Calculated properties

| crystal | symmetry | case | theory | remark | result | experimental value |
|---|---|---|---|---|---|---|
| ordered Si₀.₅Ge₀.₅ | Pmma | under biaxial strain of -3% in the (100) plane, other dimensions fixed | GFN1-xTB (tight binding) | - | min. optical phonon freq. at Γ (imag. as negative) 61.17 cm^-1 | - |
| MgSnGe₂O₄ | Cm | - | rev-vdW-DF2 | - | calculated bandgap 1.27 eV | - |
| CaAgScN₂ | R3m | - | DFT-PBEsol | - | mean density of states in a window of roughly ±0.2 eV centred on EF 0.546 states/eV per atom | - |
| IrNiSi₄ | R3̄m | - | PET-OMat-S (machine-learned potential) | - | C44 37.36 GPa; Poisson's ratio from the Hill-averaged bulk and shear moduli 0.401; isotropic aggregate VP 5.397 km s⁻¹; aggregate shear-wave velocity VS 2.193 km s⁻¹; Debye temperature from elastic constants 303.0 K | - |
| In₂ZrN₂S₂ | P6̄m2 | - | DFT-PBE | without LO-TO splitting | highest Γ-point phonon frequency 582 cm^-1 | - |
| AlB2-type tantalum diboride | - | - | PET-OMat-S (machine-learned potential) | - | C44 223.7 GPa; Poisson's ratio from the Hill-averaged bulk and shear moduli 0.221; isotropic aggregate VP 6.781 km s⁻¹; aggregate shear-wave velocity VS 4.058 km s⁻¹; Debye temperature from elastic constants 637.6 K | Debye temperature 452 K (calorimetric, low temperature, acoustic modes only convention, low-temperature heat capacity) |
| ZrHfO4 | P-4m2 | +3.6% uniaxial strain along [110] | DFT-PBE | - | mean clamped-ion dielectric constant 5.289 | - |
| Ti2N2O | Cmc21 | +1.5% biaxial strain in the (010) plane, other dimensions held | DFT-PBEsol | doubtful: the k-points may have missed a band edge, or a crossing of bands | electron effective mass m* 0.95 mₑ | - |
| TaZr₂C₂N | P3m1 | - | DFT-PBEsol | - | c-axis resistivity–mean free path product 13.28 10⁻¹⁶ Ω m² | - |
| GaAl3PSbAs2 | Amm2 | +1.2% biaxial strain in the (001) plane | GFN1-xTB (tight binding) | - | cell volume per atom 23.1 A^3/atom | - |
| BAl₂As₃ | P3m1 | - | PET-MAD-S 1.6 (machine-learned potential) | - | shear modulus (VRH average) 51.95 GPa; Young's modulus (Voigt–Reuss–Hill average) 128.5 GPa; C11 146.4 GPa; C12 44.38 GPa; C13 40.28 GPa; C33 195.7 GPa | - |
| InAlSb2 | P-4m2 | at 8 GPa | DFT-r2SCAN | - | relative volume change -11.51 % | - |
| La₂NiSiO₆ | P4/mmm | - | SevenNet-0 (machine-learned potential) | without LO-TO splitting | highest Γ-point phonon frequency 828 cm^-1 | - |
| 2H-CuGaO2 | P63/mmc | - | DFT-r2SCAN | without LO-TO splitting | highest Γ-point phonon frequency 767 cm^-1 | CuGaO2 (rhombohedral delafossite, R-3m): highest zone-centre phonon 729 cm⁻¹ (Raman spectroscopy) |
| In₆Se₅S | Cm | - | r²SCAN+rVV10 | - | electron effective mass m* 0.11 mₑ | - |
| NbWTe₄ | - | nanosheet, in-plane uniaxial ε = +1.5%, ⊥ shortest lattice translation | DFT-PBE | - | vacuum work function 4.92 eV | - |
| RuCo₃NiSi₁₀ | Cm | - | DFT-r2SCAN | - | calculated bandgap 0.00 eV | - |
| SrAuMnAs2 | I-4m2 | +3.6% shear strain between [001] and [100] | DFT-PBEsol | - | mean nearest-neighbour distance 2.703 Å; distance from manganese to the closest atom in its first coordination shell 2.556 Å; first-shell Mn bond distance (max.) 2.607 Å | - |
| La₂HfN₂S₂ | P6̄m2 | - | PBE0@PBE | - | calculated bandgap 1.77 eV | - |
| ordered Sn₀.₁₂₅Si₀.₈₇₅ | P4̄3m | uniaxial strain ∥ [110]: +1.5% | PBEsol+SOC | doubtful: the gap is so narrow that the bands may be crossed or inverted | calculated minimum vertical band gap 0.044 eV | - |
| Be₃CoO₄ | I4̄2m | - | DFT-r2SCAN | - | ΔEf -2.41 eV/atom | - |
| Y2TaAsO8 | Cm | -2% biaxial strain in the (100) plane | DFT-PBE | - | cell volume per atom 12.2 A^3/atom | - |
| Cd₄S₂SeTe | Cm | (001) biaxial strain, ε = -3% | DFT-r2SCAN | - | electron effective mass m* 0.12 mₑ | - |
| Pt₄GeV | P6̄m2 | (0001) biaxial strain, ε = +1.2% | DFT-r2SCAN | doubtful: the average over energy may be far from the value at the Fermi level itself, and can even change the other way | mean density of states in a window of roughly ±0.2 eV centred on EF 0.800 states/eV per atom | - |
| perovskite-type Mn₄C | - | fixed Mn₄N cell | DFT-r2SCAN | - | mean density of states in a window of roughly ±0.2 eV centred on EF 1.069 states/eV per atom; spin polarisation near the Fermi level -24.89 %; max. atomic spin moment ms 4.008 Bohr magnetons | - |
| Mn2HfTiO6 | R3 | -0.5% biaxial strain in the (0001) plane | DFT (LDA) | - | max. atomic spin moment ms 4.011 Bohr magnetons; strain energy per atom 0.518 meV per atom; average in-plane stress (tensile positive) -1.347 GPa | - |
| ordered MoS₁.₅Se₀.₅ | P3m1 | - | PBE+D3(BJ) | - | density 5.685 g/cm3; mean nearest-neighbour distance 2.422 Å; unit-cell parameter a 3.180 Å; c-axis lattice parameter 24.49 Å; average distance from the Mo site to its 6 nearest neighbors 2.432 Å | - |
| CsGeFI₂ | P4/mmm | - | rev-vdW-DF2 | - | ΔEf -1.54 eV/atom | - |
| zinc sulphide | P6₃mc | (0001) biaxial strain, ε = -0.8% | PET-MAD-S 1.6 (machine-learned potential) | - | cell volume per atom 19.4 A^3/atom | unstrained ZnS (10-layer polytype, P63mc): volume 19.76 Å³/atom (diffraction) |
| Bi₂FeAlO₆ | R3 | (0001) biaxial strain, ε = +2% | PBE+U | not the ground state | magnetic moment 0.50 μB per atom | - |
| TiNbRu₂ | Fm3̄m | - | DFT-PBEsol | - | density 9.614 g/cm3; mean nearest-neighbour distance 2.679 Å; unit-cell parameter a 6.188 Å; average distance from the Nb site to its 8 nearest neighbors 2.679 Å | - |
| iron monoboride | Pnma | - | DFT-PBEsol | - | magnetic moment 0.55 μB per atom | saturation moment per atom 0.56 μB (FeB type, bulk magnetic measurements) |